Simulation summary

* Hf2SnS4Te2 in P3m1, no. 156, -0.8% isotropic strain within the (0001) plane: r2SCAN-L electronic density of states near the Fermi level (within about 0.2 eV) 0.213 states/eV per atom
* MgPb3Sn2Se6 in P3m1, no. 156: DFT (PBEsol) (remark: without LO-TO splitting) maximum zone-center phonon frequency (no LO-TO splitting) 229 1/cm
* PdCu in R-3m, no. 166, pressurized to 3 GPa: DFT (PBEsol) reflectivity at 589 nm 66.47 %, n at 589 nm 2.096, optical extinction coefficient at a wavelength of 589 nm 3.927, n at 193 nm 1.139, optical extinction coefficient at a wavelength of 193 nm 1.668
* TiNbRu4Co2 in Pmm2, no. 25: SevenNet-0 (machine-learned potential) softest optical mode frequency at q = 0 (negative if unstable) 77.69 1/cm
* CH3N3O2S in P-1, no. 2, ε_[001] = +1%, uniaxial: rVV10 (remark: doubtful) directional harmonic mean hole mass ⟨1/m_h*⟩⁻¹ 4.544 m_e
* Cs2ScI5 in P4/mmm, no. 123, ε_[001] = -0.75%, uniaxial: LAK E(ε) − E(0) 0.323 meV per atom, uniaxial stress σ (positive in tension) -0.236 GPa
* Ni2Mo2Si3Ge in P4mm, no. 99: N12-SX electronic density of states near the Fermi level (within about 0.2 eV) 0.506 states/eV per atom
* SnGeSe2 in Pm, +1.5% uniaxial strain along [010], other dimensions held: rev-vdW-DF2 directional harmonic mean hole mass ⟨1/m_h*⟩⁻¹ 0.401 m_e, E(ε) − E(0) 1.216 meV per atom, uniaxial stress σ (positive in tension) 1.088 GPa
* W2Mo2S5Te3 in P3m1, no. 156, ε_[11-20] = -0.8%, uniaxial: PET-OMat-S+D3(BJ) (machine-learned potential) average volume per atom 19.6 Å^3/atom
* Hf2NbB6 in P6/mmm: WC formation energy from the elements -0.96 eV per atom
* Mo: r2SCAN-L electronic density of states near the Fermi level (within about 0.2 eV) 0.627 states/eV per atom, Fermi-surface average of v_F 7.764 10⁵ m/s
* Ag2PdO2 in Immm, no. 71, +2% isotropic strain within the (010) plane: PET-MAD-S 1.6 (machine-learned potential) average volume per atom 14.0 Å^3/atom; vs experimental value: unstrained Ag2PdO2 (Immm): volume = 13.56 Å³/atom (diffraction)
* ZnInGeAs3 in Cm, no. 8: MACE-MPA-0 (machine-learned potential) (remark: without LO-TO splitting) maximum zone-center phonon frequency (no LO-TO splitting) 243 1/cm
* B1 CdO, ε_[001] = +0.75%, uniaxial: PET-OMAD-S (machine-learned potential) E(ε) − E(0) 0.296 meV per atom, uniaxial stress σ (positive in tension) 0.961 GPa
* La2Zn2Cu in C2/m, no. 12: PET-OMat-S (machine-learned potential) formation energy from the elements -0.28 eV per atom
* BaSrCo4P8 in P4/mmm, +1% biaxial strain in the (001) plane: optB86b-vdW average volume per atom 17.1 Å^3/atom
* Hf2Zr2N3 in R3m, no. 160, ε_[0001] = -0.8%, uniaxial: DFT (r2SCAN) unit-cell edge length a 3.213 Å, c 31.58 Å, density 10.26 g/cm³, mean nearest-neighbor separation 2.256 Å, shortest center-to-vertex distance in the N coordination polyhedron 2.216 Å, largest N–ligand distance in the first coordination shell 2.299 Å
* Sr2PtAg in R3m, no. 160: DFT (r2SCAN) average volume per atom 35.2 Å^3/atom
* Co2C in Pnnm, no. 58, ε_[001] = +0.8%, uniaxial: DFT (r2SCAN) unit-cell edge length a 4.310 Å, b lattice parameter 4.317 Å, c 2.883 Å, density 8.041 g/cm³, mean nearest-neighbor separation 1.882 Å, shortest center-to-vertex distance in the C coordination polyhedron 1.882 Å; vs experimental value: Co2C (Pnnm): a = 4.465 Å (powder, on the paper's own axes); unstrained Co2C (Pnnm): density = 7.67 g/cm³ (X-ray density)
* GaBr2I in C2/m, no. 12, pressurized to 6 GPa: PET-OMat-S+D3(BJ) (machine-learned potential) average volume per atom 27.9 Å^3/atom
* Hf2Cu2GeSiSb2 in P-4m2: r2SCAN+SOC electronic density of states near the Fermi level (within about 0.2 eV) 0.200 states/eV per atom
* Nb2Pt3S4Se6 in P3m1, no. 156: HSE06+D3(BJ) (remark: doubtful: it includes the strain energy of another functional's geometry) formation energy from the elements -0.66 eV per atom
* PtCu in Pm-3m, no. 221: DFT-LDA (remark: doubtful: it includes the strain energy of another functional's geometry) formation energy from the elements -0.08 eV per atom
* Cu2TiN2 in P-3m1, no. 164: WC electronic density of states near the Fermi level (within about 0.2 eV) 0.185 states/eV per atom